| formula | symmetry | system | method | remark | result | experiment |
|---|---|---|---|---|---|---|
| UCa3N4 | I4/mmm | - | HSE | - | theoretical energy band gap 2.50 eV | - |
| ordered Ba0.0625Ca0.9375GeO3 | Cm | - | r²SCANh | - | cell volume per atom 10.4 A^3/atom | - |
| CaPtGa3 | I4mm | - | r²SCAN | - | calculated density 7.64 g/cm3; formation energy with respect to competing phases 27 meV per atom; cohesive energy E_c 3.98 eV atom⁻¹; density of states at the Fermi level 0.37 per eV per atom | - |
| beta-Al9Mn3Si | - | - | r²SCAN | - | formation energy -0.23 eV atom⁻¹ | - |
| ZnMg2S3 | Cmc2_1 | - | a hybrid's calculation of manganese's light (HSE06 ΔSCF on r²SCAN+U's structure, scaled to measurement) | - | photon energy of Mn(II) emission 2.205 eV | - |
| Pd6B | C2/c | - | GGA-PBEsol | - | theoretical energy band gap 0.00 eV | - |
| IrFe3Nb2 | P6_3/mmc | without spin polarization | r²SCAN | - | calculated density 11.38 g/cm3; cohesive energy E_c 5.65 eV atom⁻¹; density of states at the Fermi level 1.097 per eV per atom | - |
| CaEuIn | Pnma | - | r²SCAN | - | cell volume per atom 33.1 A^3/atom | - |
| cubic perovskite barium thorium oxide | - | - | r²SCAN | - | K_0 120 GPa | - |
| CaGe2B2O8 | Pnma | - | r²SCAN | - | calculated density 3.83 g/cm3; formation energy with respect to competing phases 22 meV per atom; cohesive energy E_c 5.86 eV atom⁻¹ | - |
| perovskite calcium metastannate | - | - | r²SCAN | - | formation energy -2.50 eV atom⁻¹ | - |
| TiCu3RbSe4 | P-43m | - | r²SCAN+rVV10 | - | calculated density 4.64 g/cm3; formation energy with respect to competing phases 169 meV per atom; cohesive energy E_c 3.89 eV atom⁻¹ | - |
| marinite Li2FeS2O8(011) surface | - | on: cation | r²SCAN+U | - | ΔE_O* (metal/metalloid ion site) 2.86 eV | - |
| ZrGeTe3 | Pnma | (010) surface | the study of adsorption in HSE06 (starting from r²SCAN+rVV10's structures) | - | HSE06 adsorption energy of CO -0.78 eV | - |
| rutile tin(IV) oxide | P4_2/mnm | - | TASK | - | theoretical energy band gap 2.64 eV | band gap 3.5 eV (approximate) |
| epsilon-indium(II) selenide | P-6m2 | - | r²SCAN+rVV10 | - | energy cost of exfoliation per unit area (ΔE_exf) 15.4 meV/Å²; exfoliation energy without dispersion correction 3.17 meV/Å² | - |
| W4Ta(310) surface | I4/m | - | r²SCAN | - | work function 4.81 eV | - |
| NaGeSbTe3 | P3m1 | - | r²SCAN+rVV10 | - | calculated density 5.61 g/cm3; formation energy with respect to competing phases 24 meV per atom; cohesive energy E_c 2.94 eV atom⁻¹ | Ge0.5Na0.5Sb0.5Te1.5 (alloy, cubic, Fm-3m): density 5.64 g/cm³ (calculated from lattice parameters; quenched, metastable) |
| HfMgN2 | I4_1/amd | - | r²SCAN | - | ε_∞ (r2SCAN) 7.44 | - |
| AgH2As3O9 | P-1 | - | HSE | - | theoretical E_g (direct) 2.78 eV; theoretical band gap with SOC 2.67 eV | - |
| gadolinium orthotantalate(11-1) surface | P2/c | - | r²SCAN | - | surface formation energy 0.92 J/m2 | - |
| Ca5In2Bi6 | Pbam | - | r²SCAN+rVV10 | - | formation energy -0.78 eV atom⁻¹ | - |
| Hf3YN4 | Cmmm | - | r²SCAN | - | calculated density 11.57 g/cm3; cohesive energy E_c 7.20 eV atom⁻¹; density of states at the Fermi level 0.26 per eV per atom | - |
| Al2CuAgO4 | P-6m2 | - | r²SCAN+rVV10 | - | modulus of rigidity 71 GPa; tensile modulus 189 GPa | - |
| SnPtLa(20-21) surface | P-62m | - | r²SCAN | - | surface formation energy 1.01 J/m2 | - |
| IrNbB3 | Cmcm | - | r²SCAN | - | modulus of rigidity 166 GPa; tensile modulus 424 GPa | - |
| V8GaMg7O16 | P-1 | - | r²SCANh | - | cell volume per atom 9.7 A^3/atom | - |
| NaPd3O4 | Pm-3n | - | r²SCAN | - | cell volume per atom 11.4 A^3/atom | - |
| GaCoLa4 | C2/c | - | r²SCAN+rVV10 | - | formation energy -0.22 eV atom⁻¹ | - |
| PbZrO3 | Amm2 | (031) surface | r²SCAN+rVV10 | - | surface formation energy 1.31 J/m2 | - |
| TaY7Si8O28 | P1 | - | r²SCAN | the magnetic order is undecided | largest local moment 0.86 μB; magnetisation μ_0M 0.04 T; energetic preference for ferromagnetism over the lowest-lying alternative ordering 0.0 meV per magnetic atom | - |
| Sr8Zr7MoO24 | P-1 | - | r²SCAN0 | - | theoretical energy band gap 3.06 eV | - |